Simulation summary

PBE predicts that BaPt in Fm-3m has a net moment of 0.00 μB/atom.
r²SCAN gives rock-salt hafnium(III) nitride in Fm-3m a density of 13.80 g/cm³, a cohesive energy of 7.45 eV/atom and a states at Fermi level of 0.30 per eV per atom. Experiment gives HfN (Fm-3m) a density of 13.84 g/cm³ (fcc, theoretical density) and a cohesive energy of 7.57 eV per atom (cubic, atomization energy from thermochemical data at 298 K).
r²SCAN predicts that Au3TaS4 in P-43m has a volume of 26.1 Å³/atom.
r²SCAN gives Cs2CaMgF6 in Fm-3m an energy of formation of -3.62 eV/atom.
r²SCAN gives ZrTiFe2Co4 in P4/mmm a density of 7.67 g/cm³, a cohesive energy of 5.06 eV/atom and a states at Fermi level of 0.453 per eV per atom.
HSE06 predicts that Sr3CdTa8O24 in P-31m has an energy of formation of -2.97 eV/atom.
r²SCAN predicts that BiOsTcO6 in P312 has a volume of 13.1 Å³/atom.
PBEsol gives Na2NiO2 in Cmc2_1 a volume of 11.7 Å³/atom. When it is measured, the volume is 11.84 Å³/atom (diffraction).
r²SCAN predicts that NaTmF4 in P2_1/m (remark: 4f levels left out) has a theoretical band gap of 8.18 eV.
HSE06 gives SrPb2P2 in P6_3/mmc a theoretical band gap of 0.62 eV.
r²SCAN gives Mg2CdBi2 in R3m a net moment of 0.00 μB/atom.
HSE06+D3 predicts that I6BrCl in P1 has a theoretical band gap of 1.78 eV.
HSE06 gives cubic BaZrO3 in Pm-3m a net moment of 0.00 μB/atom.
r2SCAN+rVV10 gives YBr in C2/m a largest atomic moment of 0.12 μB, a magnetisation of 0.06 T, a size of the spin polarisation at Fermi level of 46 % and a lead of parallel spins over the best other order of 4.8 meV per magnetic atom.
r2SCANh gives CaMgS2 in P2/m a theoretical band gap of 3.91 eV.
r2SCAN+rVV10 predicts that Sr2CoN2 in I4/mmm has a density of 4.75 g/cm³, an energy above competing phases of -9 meV/atom and a cohesive energy of 4.42 eV/atom.
r2SCAN+rVV10 predicts that W2O2Te3Se4Cl8 in Cc has an energy of formation of -0.91 eV/atom.
r²SCAN gives Be9BO9N in P3m1 a density of 3.08 g/cm³, an energy above competing phases of 39 meV/atom and a cohesive energy of 6.32 eV/atom.
HSE06 predicts that normal spinel Mg2TiO4 in Fd-3m has an energy of formation of -3.01 eV/atom. In the lab, Mg2TiO4 (Fd-3m) shows a formation enthalpy of -2164 kJ/mol (298 K).
r2SCAN+U predicts that CoF3 in P21/c has a volume of 12.3 Å³/atom. In experiments on CoF3 (R-3c), the volume is 12.09 Å³/atom (diffraction).
r²SCAN predicts that U2CS in C2/m has a largest atomic moment of 1.82 μB, a magnetisation of 0.00 T, a size of the spin polarisation at Fermi level of 0.0 % and a lead of parallel spins over the best other order of -41 meV per magnetic atom.
r²SCAN predicts that Ba3TeO4Cl2 in Amm2 has a density of 4.84 g/cm³, an energy above competing phases of 35 meV/atom and a cohesive energy of 4.76 eV/atom.
r2SCAN+rVV10 gives Tl3ScCl6 in P2_1/c a share of Tl s in the valence edge of 31 %.
r2SCAN+U predicts that MnHAsO4 in P2_1/m has a largest atomic moment of 4.15 μB, a magnetisation of 0.00 T and a lead of parallel spins over the best other order of -67 meV per magnetic atom.